Nb₄P₅ [I4/m] / PBEsol+DMFT / largest lasting moment of a d shell in the paramagnet: 0.083 μB / largest instantaneous moment of a d shell: 1.721 μB / mass enhancement of the quasiparticles: 1.093
Nd₂NiO₄ [I4/mmm] / PBEsol / volume: 12.4 Å³/atom; vs measured: volume = 12.96 Å³/atom (diffraction)
WO₃ [P6₃22] / r2SCAN50 / onset of strong absorption (10 per μm): 5.866 eV / reflectance at 589 nm: 15.59 % / refractive index at 589 nm: 2.305 / extinction coefficient at 589 nm: 0.000 / refractive index at 193 nm: 3.557 / extinction coefficient at 193 nm: 1.162; vs measured: WO3 (P21/c): refractive index = 2.5 (single crystal, 298 K, mean of principal indices, modified Chaulnes method)
Xe [P6₃/mmc] / GW (G₀W₀@r2SCAN) / theoretical smallest direct gap: 9.794 eV; vs measured: Xe (Fm-3m): band gap = 9.28 eV (experimental value quoted from Haensel et al.)
sigma-Ta₂Al [P4₂/mnm], +2.4% biaxial strain parallel to (001) / SevenNet-0 (machine-learned potential) / volume: 17.7 Å³/atom
MnRh₂Cu₆ [C2/m] / HSE06 (remark: doubtful: it includes the strain energy of another functional's geometry) / energy of formation: -0.05 eV/atom
Fe₂Sb₃ [R-3c] / HSE06 / net moment: 1.05 μB/atom
Y3CoZn2 [P4/mmm], at 1 GPa / r²SCAN / spin polarisation near the Fermi level: -7.17 % / largest spin moment on one atom: 1.520 μB
SiGe4 [R-3m], +1% biaxial strain in the (11-20) plane / r²SCAN / energy relative to the unstrained cell: 2.082 meV/atom / mean in-plane stress, positive in tension: 1.693 GPa
CaPAsO6 [P312] / HSE06 / theoretical smallest direct gap: 6.759 eV
YCoMn [Pmma] / HSE06 / density of states within about 0.2 eV of the Fermi level: 0.416 states/eV per atom / shear modulus (Hill average): 47.75 GPa / Young's modulus (Hill average): 127.3 GPa / Poisson's ratio (Hill average): 0.333 / longitudinal speed of sound in a polycrystal: 5.402 km/s / transverse speed of sound in a polycrystal: 2.701 km/s
Sc₃Zr₃VBi₂ [P-62m] / PET-OMat-S (machine-learned potential) / volume: 23.0 Å³/atom
K₂VFCl₄ [P4/mmm] / HSE06 / net moment: 0.25 μB/atom
YZrCo₂ [P4/mmm] / PBEsol (remark: doubtful) / net moment: 0.23 μB/atom
VPd7 [Fm-3m] / HSE06 / energy of formation: -0.25 eV/atom
ZnMnAsO [P4/nmm], spins up-up-down-down / SOGGA / largest spin moment on one atom: 3.721 μB / energy relative to the parallel start: 0.134 meV per Mn atom